formula	symmetry	case	lab value	theory	remark	result
4H-silicon carbide	-	-1% biaxial strain in the (10-10) plane	unstrained SiC (cubic, F-43m): smallest direct gap 6.0 eV (300 K)	HSE03	-	calculated minimum direct band gap 4.144 eV
ordered In0.25Al0.75Sb0.25As0.75	No. 156	+3% biaxial strain in the (10-10) plane, other dimensions held	-	DD-RSH-CAM	-	calculated band gap 0.80 eV
Rb2CaSnO4	No. 10	-	-	DFT-r2SCAN	-	average volume per atom 16.0 Å3/atom
V2WMo2	No. 166	-	-	vdW-DF-cx	-	calculated band gap 0.00 eV
Ag4TiSe4	I-42m	-	-	DFT-PBEsol	without LO-TO splitting	maximum zone-center phonon frequency (no LO-TO splitting) 291 cm^-1
In3Al2AsSb4	R3m	-1.5% biaxial strain in the (0001) plane	-	DFT-r2SCAN	-	average volume per atom 30.8 Å3/atom
Co4Ti3Al	No. 229	-	-	DFT-r2SCAN	-	mass per unit volume 6.574 g/cm3; average distance from each atom to its closest neighbor 2.554 Å; lattice constant a 5.899 Å; average Al-site bond length (8 nearest neighbors) 2.554 Å
WC-type molybdenum mononitride	No. 187	-	MoN (P63mc): volume 10.01 Å³/atom (diffraction)	DFT-PBEsol	-	average volume per atom 9.9 Å3/atom
Nb2Rh2BiSb	No. 115	-	-	AM05	-	magnetization M 0.00 Bohr magnetons per atom
InZr2N3	No. 12	-	-	DFT-r2SCAN	-	D(E) averaged from about 0.4 eV below to about 0.4 eV above E_F 0.206 states/eV per atom; ω_max(Γ) of the simulation cell 549.6 cm^-1
Ba3Y	No. 65	-	-	DFT-HSE06	-	formation energy from the elements 0.20 eV/atom
AlGaSe3	Cc	-	-	DFT-r2SCAN	-	harmonic mean of the directional hole effective masses 0.551 mₑ; ω_max(Γ) of the simulation cell 424.7 cm^-1; energy relative to the composition-weighted average of Ga2Se3 and Al2Se3 in their I41md forms 2.475 meV atom⁻¹
La2YLuO6	No. 187	-	-	DFT-HSE06	-	average electron effective mass 0.51 mₑ
L12 Ni3Co	-	+2.4% biaxial strain in the (001) plane	-	SOGGA	-	minimum optical phonon frequency ω_min at the Γ point (imaginary modes negative) 182.6 cm^-1
In5N4As	No. 44	-	-	DFT-PBEsol	-	formation energy from the elements 0.06 eV/atom
B2 IrAl	Pm-3m	+0.75% biaxial strain in the (110) plane	-	M06-SX	-	D(E) averaged from about 0.2 eV below to about 0.2 eV above E_F 0.120 states/eV per atom; strain energy 1.305 meV atom⁻¹; mean in-plane normal stress in the tension-positive convention 3.332 GPa